Simulation summary

Compound, Symmetry, Case, Method, Remark, Result, expt.
AlInCdSe₃Te, P1, -, r2SCAN+D3(BJ)-ATM, -, hole mass (harmonic mean over directions) 0.352 m_e, -
stannite-type HgCu₂GeTe₄, -, -, MS0, -, formation energy -0.1 eV per atom, -
barium titanium selenide (BaTiSe₃), P4mm, -, SOGGA, -, volume 25 Å³ per atom, -
HgSO4, Pmn21, -, DD-r2SCANH, -, computed smallest direct gap 5.147 eV, -
CoFe₃Nb₂, R3̄m, -, PBEsol, -, magnetic moment 0.4 μB per atom, -
Pt₂NbMg, P4/mmm, -, HSE06, without LO-TO splitting, highest zone-center phonon 300 cm⁻¹, -
CaGa2, P63/mmc, -, PBEsol, -, "density of states within about 0.4 eV of the Fermi level 0.154 states/eV per atom; Drude plasma energy (mean over directions) 2.384 eV; Drude plasma energy (in the basal plane) 2.651 eV; Drude plasma energy (along c) 1.730 eV; resistivity times mean free path, ρλ (mean over directions) 55.51 10⁻¹⁶ Ω m²; resistivity times mean free path, ρλ (in the basal plane) 45.99 10⁻¹⁶ Ω m²", -
Co₅Ni, P2/m, -, EAM (force field), -, lowest optical phonon at the zone centre (negative if imaginary) 112.2 cm⁻¹, -
anatase titanium dioxide, -, -0.8% uniaxial strain parallel to [001], LDA, -, volume 11 Å³ per atom, unstrained TiO2 (I41/amd): volume 12.01 Å³/atom (diffraction)
In2Ga2S2TeSe, Pm, -, PBEsol, -, volume 24 Å³ per atom, -
α-AuO₂F₆, -, under an applied pressure of 4 GPa, r2SCAN+D3(BJ), -, magnetic moment 0.1 μB per atom, -
BaB₂HfO₆, R3̄, -, PBEsol, -, volume 13 Å³ per atom, "BaB2HfO6 (R3c): volume 13.00 Å³/atom (295 K, diffraction)"
SnSi4O9, C2, -, GW (G0W0 from PBEsol), -, computed band gap 5.3 eV, -
MoW₂TaP₄, C2, -, SevenNet-0 (machine-learned potential), without LO-TO splitting, highest zone-center phonon 333 cm⁻¹, -
WC-type zirconium monosulfide, P6̄m2, -, PET-OMAD-S (machine-learned potential), -, lowest optical phonon at the zone centre (negative if imaginary) 320.9 cm⁻¹, -
TeSe2, R-3m, +2% biaxial strain in the (0001) plane, vdW-DF-C09, -, "energy relative to the unstrained cell 5.423 meV/atom; mean in-plane stress, positive in tension 1.478 GPa", -
B2 CuPd, Pm3̄m, "-1.5% equibiaxial strain in (111), other strain components zero", HISS, without LO-TO splitting, highest zone-center phonon 229 cm⁻¹, -
In₃Au₃Pd₂, P6̄2m, -, PET-OMat-S (machine-learned potential), -, formation energy -0.3 eV per atom, -
Al₃V₂, C2/m, -, MS-PBEl, -, formation energy -0.2 eV per atom, -
Al₂Ga₄InSb₇, R3m, -, PET-OMat-S (machine-learned potential), -, formation energy -0.1 eV per atom, -
Sr₄As₂BrI, R3̄m, -, SevenNet-0 (machine-learned potential), -, formation energy -1.6 eV per atom, -
LaCu4Ag2, I4/mmm, -, PBEsol, -, phonon-limited resistivity at 300 K 37 μΩ cm, -
Al₃Fe₃Pt₂RuTi₃, Imm2, -, PBEsol, -, energy of mixing from TiRuFeAl and TiPtFeAl in the F-43m structure -51.47 meV/atom; Poisson's ratio (Hill average) 0.304; longitudinal speed of sound in a polycrystal 6.039 km/s; transverse speed of sound in a polycrystal 3.204 km/s; elastic Debye temperature 451.6 K, -
HfZr3P4, Pm-3m, -, PBEsol, -, formation energy -1.4 eV per atom, -
CrTiSe₂, P3̄1m, -, TM, doubtful, density of states within about 0.4 eV of the Fermi level 0.685 states/eV per atom; spin polarisation near the Fermi level -9.59 %; largest spin moment on one atom 3.381 μB, -
ordered Sn₀.₅Ge₀.₅, Cm, -, HISS, -, density of states within about 0.2 eV of the Fermi level 0.301 states/eV per atom; mean Fermi velocity 6.795 10⁵ m/s, -
NaCdSb, P63/mmc, -, rSCAN, -, hole mass (harmonic mean over directions) 0.086 m_e, -
SnCa₂F₈, C2/m, -, LDA, -, computed smallest direct gap 4.663 eV, -
GaInAgMg, Cm, -, PBEsol+D3, -, density of states within about 0.2 eV of the Fermi level 0.273 states/eV per atom; mean Fermi velocity 9.945 10⁵ m/s, -
WMo3, Immm, -, r2SCAN, -, lowest optical phonon at the zone centre (negative if imaginary) 135.6 cm⁻¹; electron-phonon coupling constant λ 0.368; electrons' mean free path at 300 K 14.33 nm, -
NiTiGe, P6̄m2, -, SevenNet-0 (machine-learned potential), without LO-TO splitting, highest zone-center phonon 241 cm⁻¹, -
Hf3Ti3In2, C222, -, PBEsol, -, formation energy -0.1 eV per atom, -